First-principles data

r2SCAN+SOC run on VZrTi2Si8 (space group Amm2, no. 38) finished: DOS within ~0.4 eV of E_F = 0.348 states/eV per atom
GGA-PBE run on IrCoNi2Si4 (space group Pm, no. 6), using the IrPdNi2Si4 cell parameters finished: DOS within ~0.2 eV of E_F = 0.364 states/eV per atom
GGA-PBE run on Ni2InSb (space group Immm, no. 71) finished: E_form = 0.05 eV per atom
GW (G0W0@PBEsol) run on SnSiC2 (space group R3m, no. 160), (0001) plane strained biaxially by +2.4% finished: calculated electronic band gap = 1.75 eV
GGA-PBE run on Au3Ag2Cu2In2 (space group P3m1, no. 156) (remark: doubtful: it includes the strain energy of another functional's geometry) finished: E_form = -0.02 eV per atom
GGA-PBE run on Li2NiZrO4 (space group C2/m, no. 12) finished: magnetic moment per atom = 0.25 Bohr magnetons per atom
GGA-PBE run on TiSi2O6 (space group C222, no. 21), (001) plane strained biaxially by -2% finished: distance from titanium to the furthest atom in its first coordination sphere = 1.809 angstrom, out-of-plane strain normal to (001) = 2.449 %
HSE03 run on MgSiN2 (space group R3m) finished: calculated min. direct gap = 2.836 eV [lab value: MgSiN2 (Pna21): smallest direct gap = 6.35 eV (film, optical transmittance)]